Formula & Symmetry & Functional & Volume per atom [Å³/atom] & measured \\
\hline
NiCo$_{2}$Sc$_{5}$ & I4/mcm & DFT-r2SCAN & 18.2 & - \\
Ga$_{2}$CuMg$_{2}$ & C2/m & DFT-r2SCAN & 17.5 & - \\
PdMgP & P2$_{1}$/m & DFT-r2SCAN & 15.7 & - \\
PdLi$_{2}$NaF$_{8}$ & P2/m & DFT-r2SCAN & 11.7 & - \\
C9H8O4S & P-1 & r2SCAN+rVV10 & 9.9 & volume = 10.56 Å³/atom (296 K, diffraction) \\
ordered IrIn$_{0.5}$Al$_{0.5}$ & P4/mmm & DFT-r2SCAN & 15.1 & - \\
Ag$_{3}$LaP$_{2}$S$_{8}$ & C2/c & DFT-r2SCAN & 23.2 & - \\
BiAcCs$_{2}$Se$_{4}$ & P2/m & r2SCAN+rVV10 & 35.9 & - \\
Ba6PdAg3 & P21/c & DFT-r2SCAN & 43.0 & - \\
Mn$_{2}$CoTe$_{4}$ & Fd$\bar{3}$m & DFT-r2SCAN & 25.9 & - \\
Cu$_{6}$GeMoS$_{8}$ & P6$_{3}$mc & DFT-r2SCAN & 18.8 & - \\
Zn$_{5}$ZrLa$_{4}$ & P4/mmm & DFT-r2SCAN & 24.6 & - \\
AgPd$_{9}$Sb$_{2}$ & P4/mmm & DFT-r2SCAN & 16.0 & - \\
Sn$_{2}$Ga$_{2}$Ag$_{7}$Mg & Cmmm & DFT-r2SCAN & 19.0 & - \\
WTe2 & Pmn21 & r2SCAN+rVV10 & 26.3 & - \\
EuLaI$_{4}$ & C2/c & r2SCAN+rVV10 & 38.2 & volume = 38.22 Å³/atom (diffraction) \\
C$_{28}$H$_{28}$O$_{2}$P$_{2}$ & P$\bar{1}$ & r2SCAN+rVV10 & 9.2 & - \\
HoTm5N6 & C2/m & DFT-r2SCAN & 13.8 & - \\
PdCo$_{2}$Zr$_{3}$ & P4/mmm & DFT-r2SCAN & 17.2 & - \\
Sn$_{2}$InPd$_{2}$RhY$_{3}$ & Amm2 & DFT-r2SCAN & 21.4 & - \\
ordered CsCd$_{0.5}$Zn$_{0.5}$F$_{3}$ & Fm$\bar{3}$m & DFT-r2SCAN & 16.3 & - \\
terbium scandate (TbScO$_{3}$) & Pnma & DFT-r2SCAN & 12.3 & volume = 12.39 Å³/atom (diffraction) \\
ZnTiF$_{6}$·6H$_{2}$O & R$\bar{3}$ & r2SCAN+rVV10 & 9.6 & - \\
PrCe$_{2}$Na$_{3}$S$_{6}$ & C2/m & DFT-r2SCAN & 24.9 & - \\